Simulation summary

Q: What does DFT-PBEsol give for Pt5Se4 (space group P21/c) (-4.5% biaxial strain in the (001) plane, other dimensions held)?
A: The N(E) within ~0.4 eV of EF is 0.281 states/eV per atom, the strain-induced change in total energy is 96.20 meV atom⁻¹ and the mean biaxial stress (tension positive) is -20.87 GPa.

Q: What does DFT-PBE give for Ni3SO6 (space group R3, #146) (+0.75% biaxial strain in the (0001) plane) (remark: not the ground state)?
A: The max. atomic spin moment ms is 1.579 μB, the strain-induced change in total energy is 1.223 meV atom⁻¹ and the mean biaxial stress (tension positive) is 2.662 GPa.

Q: What does PBE0@PBE give for GaAl3O6 (space group R3, #146)?
A: The calculated minimum direct energy gap is 7.439 eV.
Experiment gives GaAl3O6 (alloy, R-3c) a band gap of 7.88 eV (film, XPS energy-loss onset).

Q: What does PBE+U give for Sr2MnP2O8 (space group C2/m, #12)?
A: The enthalpy of formation is -3.1 eV atom⁻¹.

Task: estimate the DFT (LDA) result for Ni8Ge3Si5 (space group Pm) (-1.5% biaxial strain in the (001) plane).
Answer: N(E) within ~0.4 eV of EF 0.296 states/eV per atom

Task: estimate the DFT (r2SCAN) result for CaPt2Cd (space group Fm-3m) (remark: doubtful).
Answer: N(E) within ~0.2 eV of EF 0.397 states/eV per atom

Task: estimate the DFT-PBEsol result for Al4PAs2Sb (space group Pmm2, #25).
Answer: compression modulus 70 GPa

Task: estimate the DFT (r2SCAN) result for cubic PTO (started as Pm-3m).
Answer: enthalpy of formation -2.5 eV atom⁻¹
In experiments on PbTiO3 (distorted CaTiO3 type, P4mm), the formation enthalpy is -286.5 kcal/mol (298 K).

Q: What does DFT-PBEsol give for GaAlSb2 (space group Ima2, #46)?
A: The CBM effective mass is 0.04 m_0.

Q: What does DFT-PBEsol give for InGaAl2N4 (space group P-42m, #111) (+0.8% uniaxial strain along [001])?
A: The strain-induced change in total energy is 0.317 meV atom⁻¹ and the axial stress under uniaxial loading (tensile positive) is 1.151 GPa.

Task: estimate the DFT-PBEsol result for SiPdGe (space group P4/nmm, #129).
Answer: N(E) within ~0.2 eV of EF 0.470 states/eV per atom

Task: estimate the rev-vdW-DF2 result for La2RuAlO6 (space group P4/mmm, #123).
Answer: magnetization M 0.0 μB per atom

Task: estimate the PET-MAD-S 1.6 (machine-learned potential) result for In4AlGa3N7As (space group Pm).
Answer: shear modulus (VRH average) 68.09 GPa and modulus of elasticity (Hill average) 176.2 GPa

Task: estimate the DFT-PBEsol result for silica (space group Ima2, #46) (+2.25% biaxial strain in the (100) plane, other dimensions held) (remark: doubtful).
Answer: hole effective mass (harmonic mean over directions) 4.157 m_0

Q: What does DFT-PBEsol give for beta-silicon nitride (space group P6_3/m, #176) (-2.4% biaxial strain in the (0001) plane)?
A: The calculated energy gap is 3.7 eV.
In the lab, unstrained Si3N4 (amorphous) shows a band gap of 5.0 eV (298 K).

Task: estimate the PET-OMat-S (machine-learned potential) result for Al3Cu (space group I4/mmm).
Answer: enthalpy of formation 0.0 eV atom⁻¹

Q: What does DFT-PBE give for Mn3SnO (space group R-3m, #166)?
A: The magnetization M is 0.0 μB per atom.

Task: estimate the DFT (r2SCAN) result for InAlP2 (space group P-4m2, #115) (remark: without LO-TO splitting).
Answer: highest phonon wavenumber at q = 0 (without LO–TO splitting) 413 cm⁻¹

Task: estimate the DFT-PBEsol result for barium iron niobate (space group P4/mmm, #123) (at 7.5 GPa).
Answer: magnetization M 0.3 μB per atom

Q: What does DFT-PBEsol give for Ba2ScTaO6 (space group P4/mmm, #123) (+0.5% uniaxial strain along [100]) (remark: doubtful)?
A: The mean electronic dielectric constant ε∞ is 5.165 and the n∞ (orientational average) is 2.273.

Q: What does PBE+U give for TlCoAlF6 (space group P321)?
A: The magnetization M is 0.3 μB per atom.

Task: estimate the hybrid DFT (HSE06) result for CdMnSeTe (space group Cm, #8) (-0.75% uniaxial strain along [100]).
Answer: magnetization M 0.0 μB per atom

Task: estimate the DFT-PBEsol result for cobalt metavanadate (space group C2/m, #12).
Answer: max. atomic spin moment ms 2.320 μB
In the lab, CoV2O6 (C2/m) shows an ordered moment of 4.77 μB (for Co, 4 K, neutron powder diffraction).

Task: estimate the DFT-PBE result for SrMgPt6O8 (space group Pm-3) (on the lattice of CaMgPt6O8) (remark: doubtful).
Answer: N(E) within ~0.4 eV of EF 0.223 states/eV per atom